Simulation summary

Zn2CrAl3O8 (R-3m), neutral O interstitial, 28-atom cell by BLYP → net spin magnetization integrated over the cell 6 Bohr magnetons, maximum local spin moment 2.645 Bohr magnetons
V2O5 (#2) by HSE06 hybrid DFT (remark: doubtful: it relaxed to a cell whose proportions differ from the given one's by over 8%) → computed energy band gap 3.57 eV [expt.: V2O5 (orthorhombic layered (Pmmn)): optical gap 2.38 eV (optical reflectance)]
scheelite-type BaWO4 (#88), Ti on the W site, 1 out of 8 by HSE06 hybrid DFT → computed widest gap in the density of states around EF 4.161 eV, computed E_gap (HOMO-LUMO) 0.000 eV, net spin magnetization integrated over the cell 2 Bohr magnetons, maximum local spin moment 0.473 Bohr magnetons
Ag2SnSe3 (#43), (010) surface, 12.8 Å thick layer by MS0 → valence band maximum below the vacuum level 5.31 eV
AlGaTe5 (#82) by DFT (PBEsol) → isotropic aggregate VP 2.911 km/s, isotropic aggregate VS 1.850 km/s, θD from the mean sound velocity 194.2 K
In4GaP3Sb2 (#22) by r2SCAN meta-GGA → length of lattice vector a 6.061 angstrom, b-axis lattice constant 6.062 angstrom, lattice constant c 30.51 angstrom
MgO2 (#205), Nb on the Mg site, 1 out of 8 by DFT-LDA → net spin magnetization integrated over the cell 2.998 Bohr magnetons, maximum local spin moment 0.443 Bohr magnetons
Sr3CaPd4Cu2Ge6 (Cm) by r2SCAN meta-GGA → volumetric mass density 6.519 g/cm³, average distance from each atom to its closest neighbor 2.641 angstrom, length of lattice vector a 8.910 angstrom, b-axis lattice constant 8.661 angstrom, lattice constant c 8.811 angstrom, interaxial angle β in the conventional cell 104.6 °
Hf2Co3Al (#194), (10-10) surface, 13.0 Å thick layer by HSE06 hybrid DFT → computed energy band gap 0.00 eV
Mn3Si2Te6 (P-31c), neutral Te vacancy, 44-atom cell by r2SCAN meta-GGA (remark: not the ground state) → avg. 1NN radial relaxation around the defect (+ outward, − inward) 0.067 angstrom, greatest distance moved by any host atom 0.443 angstrom
BaCrS3 (P63/mmc) by DFT (PBEsol) → elastic modulus C44 -0.05 GPa, maximum local spin moment 1.717 Bohr magnetons
DyAgTe2 (#113) by DFT (PBEsol) → electron spin polarization in an energy window around EF -90.02 %, maximum local spin moment 4.715 Bohr magnetons
Zn3Cd5S8 (#8) by BLYP (remark: doubtful: it includes the strain energy of another functional's geometry) → alloy formation enthalpy from the P63mc parent compounds ZnS and CdS 17.06 meV per atom
HfSn2GeO8 (Immm), (010) surface, 10.0 Å film by LAK → valence band maximum below the vacuum level 7.20 eV
LaIrAl3 (I4mm), Zr substituting for La, 1 in 5 by r2SCAN meta-GGA → electronic density of states near the Fermi level (within about 0.4 eV) 0.523 states/eV per atom
Ca2PdZn7 (#21), Sr on the Ca site, 1 out of 6 by r2SCAN+SOC (remark: doubtful) → electronic density of states near the Fermi level (within about 0.4 eV) 0.376 states/eV per atom
2H-TaSe2 (#194), C on the Se site, 1 out of 16 by BEEF-vdW → electronic density of states near the Fermi level (within about 0.4 eV) 0.518 states/eV per atom
triclinic CuWO4 (P-1), Ca substituting for W, 1 in 4 by r2SCAN+D3(BJ) (remark: not the ground state) → computed E_gap (HOMO-LUMO) 0.216 eV
SrY2Te4 (#63), Se on the Te site (next to 4 Y), 1 out of 16 by r2SCAN meta-GGA → length of lattice vector a 4.400 angstrom, b-axis lattice constant 14.37 angstrom, lattice constant c 15.22 angstrom, mean dopant-site bond length (CN = 4) 2.989 angstrom, relative change in volume per atom -1.222 %
Sc4SiSe3 (#139), neutral Si on the Se site (site 2 of 2), cell size N_atoms = 32 by r2SCAN meta-GGA → electronic density of states near the Fermi level (within about 0.4 eV) 0.339 states/eV per atom
Fe3Si4 (#12) by r2SCAN meta-GGA → length of lattice vector a 11.04 angstrom, b-axis lattice constant 3.696 angstrom, lattice constant c 4.683 angstrom, volumetric mass density 5.069 g/cm³, average distance from each atom to its closest neighbor 2.354 angstrom, interaxial angle β in the conventional cell 106.4 °
HfSn4SSe9, As on the Se site (site 2 of 9) in a sheet, 1 out of 18 by HSE06 hybrid DFT (remark: doubtful: the k-mesh, or the interpolation on it, may be too coarse) → WF 6.06 eV
WMo2Co2 (#107), (110) surface, 8.8 Å thick layer by DFT (PBEsol) → γ_surf 2.77 J/m2
In5Al3As8 (#8), Ge on the Al site (site 2 of 3), 1 out of 6 by r2SCAN+rVV10 → computed E_gap (HOMO-LUMO) 0.000 eV
Zn2ZrTi3O10 (#8) by HSE06 hybrid DFT → reciprocal of the direction-averaged inverse hole effective mass 2.780 m₀
MoPd12Au3 (P4/mmm), Pt substituting for Au (site 2 of 2), 1 in 6 by DFT (PBEsol) → length of lattice vector a 3.900 angstrom, lattice constant c 15.70 angstrom, mean dopant-site bond length (CN = 12) 2.771 angstrom, relative change in volume per atom -0.407 %
Ta3W3Mo2 (#38) by HSE06 hybrid DFT → electronic density of states near the Fermi level (within about 0.4 eV) 0.516 states/eV per atom
CsAgTeS3 (P21/c), Cd substituting for Ag, 1 in 4 by r2SCAN meta-GGA → substitution energy E_sub -0.11 eV
Ti3CrN4 (#166) by PBEsol+DMFT → largest screened d-shell local moment in the paramagnetic phase 1.827 Bohr magnetons, largest instantaneous d-shell magnetic moment 2.388 Bohr magnetons
Fe5PtPdNi3 (P4mm), (110) surface, 3.7 Å film by HSE06 hybrid DFT → total magnetic moment per atom 1.95 Bohr magnetons per atom
CuZrF6 (C2/m), (001) surface, 12.4 Å film by PBEsol+U → maximum local spin moment 0.831 Bohr magnetons
Hf8C3N2 (#12), S on the C site (site 2 of 2), 1 out of 6 by r2SCAN meta-GGA → electronic density of states near the Fermi level (within about 0.4 eV) 0.426 states/eV per atom